trigonal Pt7Ni2 (P-31m), +2.4% isotropic strain within the (11-20) plane by DFT-HSE06 → calculated band-gap energy 0.00 eV
Nb5VCN5 (P3m1) by DFT-PBEsol → average volume per atom 10.4 A^3/atom
MgZrN2 (R-3m) by DFT-HSE06 → average volume per atom 11.4 A^3/atom
cubic nickel germanide (P2_13), at the lattice parameters of NiSi by DFT-r2SCAN → calculated band-gap energy 0.00 eV
orthorhombic ordered Ba0.5Sr0.5O (Pmma) by DFT-PBEsol → frequency of the highest optical mode at Γ in the computed cell 463.9 cm^-1
Sr2PtAuN (P4/mmm) by PET-OMat-S (machine-learned potential) → softest optical mode frequency at q = 0 (negative if unstable) 34.80 cm^-1
CGe8Si3 (P3m1) by DFT-r2SCAN → average volume per atom 20.2 A^3/atom
cubic tantalum metal (Im-3m), ε_[001] = +1%, uniaxial by DFT-r2SCAN → density of states N(E) averaged over approximately EF ± 0.2 eV 1.280 states/eV per atom, average Fermi velocity 6.117 10⁵ m/s, orientationally averaged unscreened plasma frequency 8.829 eV, in-plane Drude plasma frequency 8.883 eV, c-axis unscreened plasma energy 8.721 eV, directionally averaged resistivity–mean free path product 4.349 10⁻¹⁶ Ω m²; vs lab value: unstrained Ta (Im-3m): plasma energy 6.2 eV, plasma energy 7.2 eV (295 K, Drude fit)
rhombohedral AlGaZnO4 (R3m) by DFT-r2SCAN → density 5.220 g/cm³, mean nearest-neighbour (NN) spacing 1.922 angstrom, cell parameter a 3.113 angstrom, unit-cell edge length c 25.70 angstrom, ⟨d⟩ from the Al site to its 6 NNs 2.015 angstrom
rhombohedral Sr3Ca3PbS8 (R-3m) by SevenNet-0 (machine-learned potential) → c44 24.14 GPa, ν_VRH 0.285, longitudinal acoustic velocity (polycrystalline average) 4.471 km/s, polycrystalline transverse sound velocity 2.450 km/s, Debye characteristic temperature from elastic data 270.9 K
tetragonal AgZnSbO4 (I-4) by r²SCANh+SOC → calculated band-gap energy 1.54 eV
CuGaSnSe4 (I-4) by PET-OMat-S (machine-learned potential) → average volume per atom 25.9 A^3/atom
trigonal Hf3S2Se2Te2 (P3m1) by optB88-vdW (remark: without LO-TO splitting) → highest optical phonon frequency at Γ 286 cm^-1
cubic Rb2BiIO6 (Fm-3m) by DFT-HSE06 (remark: doubtful: two programs disagree under PBEsol) → calculated direct band gap 3.068 eV
hexagonal RbGaGe (P6_3/mmc) by EV93 (remark: doubtful) → average electron effective mass 0.29 m_0
tetragonal ZrNi2Si2 (I4/mmm), -1.2% isotropic strain within the (001) plane by DFT-PBEsol → density of states N(E) averaged over approximately EF ± 0.2 eV 0.639 states/eV per atom, E_strain 2.979 meV atom⁻¹, mean in-plane normal stress in the tension-positive convention -2.958 GPa